DFT results

ZrGeO4 (R-3m) by PET-MAD-S 1.6 (machine-learned potential) -> cell volume per atom 25 Å³ per atom [observed: ZrGeO4 (I41/a): volume = 10.41 Å³/atom (diffraction)]
Ce1 Pd2 Si2 (I4/mmm, tetragonal), biaxial ε_∥ = -1.6%, (001) plane by PBEsol -> out-of-plane strain normal to (001) 1.702 %
WO3 (tungsten(VI) oxide) (Cmcm, orthorhombic), biaxial ε_∥ = +1.6%, (010) plane by PBE -> E_strained − E_unstrained 6.966 meV atom⁻¹, average in-plane stress (σ_xx + σ_yy)/2 (tensile > 0) 5.046 GPa
Ge3 Ir2 Ni2 Si1 (Pm, monoclinic), biaxial ε_∥ = +3%, (001) plane by PBEsol -> a 5.582 Å, cell parameter along the b axis 3.568 Å, c lattice constant 5.766 Å, calculated density 10.81 g/cc, nearest-neighbor distance averaged over all atoms 2.382 Å, min. Ge–1NN distance 2.374 Å
In4 S2 Se1 Te1 (P3m1, trigonal) by MACE-MPA-0+D3(BJ) (machine-learned potential) (remark: without LO-TO splitting) -> ω_max(Γ) 263 1/cm
ordered Ta0.5Nb0.5As (Imm2, orthorhombic), biaxial ε_∥ = +2.4%, (100) plane by MACE-MPA-0+D3(BJ) (machine-learned potential) -> E_strained − E_unstrained 19.07 meV atom⁻¹, average in-plane stress (σ_xx + σ_yy)/2 (tensile > 0) 7.222 GPa
O6 Pb2 Zr1 (C222, orthorhombic) by MACE-MPA-0 (machine-learned potential) -> lowest zone-center optical phonon frequency (negative if imaginary) -58.00 1/cm
Pb3 Sn1 Te4 (P4/mmm, tetragonal), biaxial ε_∥ = +2.4%, (001) plane by PBE -> harmonic mean of the directional hole effective masses 0.111 m0, average in-plane stress (σ_xx + σ_yy)/2 (tensile > 0) 2.326 GPa
Mo1 S8 Ta1 W2 (P-6m2, hexagonal), biaxial ε_∥ = -0.5%, (0001) plane by PBE+D3(BJ) -> out-of-plane strain normal to (0001) 0.144 %
Co7 Mo4 Ta2 (R3m, rhombohedral) by r2SCAN -> DOS within ~0.4 eV of E_F 0.996 states/eV per atom, degree of spin polarisation around E_F -21.85 %, largest atomic spin magnetic moment 1.884 Bohr magnetons
ordered Ge0.2Si0.8C (R3m, rhombohedral) by PET-OMat-S (machine-learned potential) -> lowest zone-center optical phonon frequency (negative if imaginary) 131.3 1/cm
Ga2In3AlN6 (Amm2) by PET-OMAD-S (machine-learned potential) -> formation energy per atom -0.1 eV atom⁻¹
Ge2 O6 Sc1 Ta1 (Fm-3m, cubic) by LDA (remark: doubtful) -> harmonic mean of the directional hole effective masses 1.553 m0
Br5 Ge2 K1 (I4/mcm, tetragonal) by HSE06@PBE -> calculated band-gap energy 2.9 eV
fcc scandium dihydride by LDA -> lowest zone-center optical phonon frequency (negative if imaginary) 1059 1/cm
Be1 Br1 I1 (Ima2, orthorhombic) by PBE+D3(BJ) -> cell volume per atom 30 Å³ per atom
In3Cu5O4 (C2) by PBEsol+U+D3(BJ) -> calculated band-gap energy 0.0 eV
ordered Ga0.5Al0.5N (P3m1, trigonal), biaxial ε_∥ = +0.5%, (0001) plane by PBEsol -> out-of-plane strain normal to (0001) -0.263 %
Na1 Nb1 O2 S1 (P4/mmm, tetragonal), at a pressure of 15 GPa by PBEsol -> m_e* 0.21 m0
ordered Ge0.5Si0.5O2 (I-4m2, tetragonal) by PBEsol -> formation energy per atom -2.2 eV atom⁻¹
ordered InP0.5Sb0.5 (P4/mmm, tetragonal) by PBEsol -> DOS within ~0.2 eV of E_F 0.571 states/eV per atom, Fermi velocity averaged over the Fermi surface 7.545 10⁵ m/s
Pt1 Rh1 (P-6m2, hexagonal), at a pressure of 8 GPa by PBEsol -> a 2.693 Å, c lattice constant 4.449 Å, calculated density 17.70 g/cc, nearest-neighbor distance averaged over all atoms 2.693 Å, mean bond length between the Rh site and its 12 nearest neighbours 2.704 Å
Sn2GeSiO8 (Cmmm), +2.4% uniaxial strain along [001] by GW (G₀W₀@PBE) -> calculated E_g (direct) 2.971 eV
Al1 In1 N3 Sc1 (P3m1, trigonal), biaxial ε_∥ = +0.5%, (0001) plane by PBEsol -> static dielectric constant κ 35
Ga3 N7 Sc3 Y1 (R3m, rhombohedral) by PET-OMAD-S (machine-learned potential) (remark: without LO-TO splitting) -> ω_max(Γ) 655 1/cm
C8 Hf1 Si7 (Pm, monoclinic) by r2SCAN (remark: doubtful) -> harmonic mean of the directional hole effective masses 2.014 m0
Al1 Ga1 Ni1 Ru1 (P4mm, tetragonal), biaxial ε_∥ = -2%, (001) plane by PET-OMAD-S (machine-learned potential) -> cell volume per atom 12 Å³ per atom
Ge2 Hf1 O8 Si1 (Cmm2, orthorhombic) by optB86b-vdW -> calculated E_g (direct) 2.628 eV
Cu2 Mg5 O7 (C2/m, monoclinic) by PBEsol -> calculated density 4.602 g/cc, nearest-neighbor distance averaged over all atoms 2.088 Å, a 9.446 Å, cell parameter along the b axis 4.189 Å, c lattice constant 6.634 Å, interaxial angle β in the conventional cell 97.54 deg
In1 Na1 S1 Te1 (I2_12_12_1, orthorhombic) by PET-OMat-S (machine-learned potential) (remark: doubtful: it relaxed to a cell whose proportions differ from the given one's by over 8%) -> G_VRH 7.73 GPa, isotropic Young's modulus in the Voigt–Reuss–Hill (VRH) scheme 20.79 GPa
CsCl-type CuZr, biaxial ε_∥ = +2%, (111) plane by r2SCAN -> Fermi velocity averaged over the Fermi surface 2.861 10⁵ m/s
Bi2 Co4 Li1 P1 (P4/mmm, tetragonal) by PET-OMat-S (machine-learned potential) -> C11 101.0 GPa, C12 62.88 GPa, C13 25.68 GPa, C33 103.5 GPa, C44 -4.21 GPa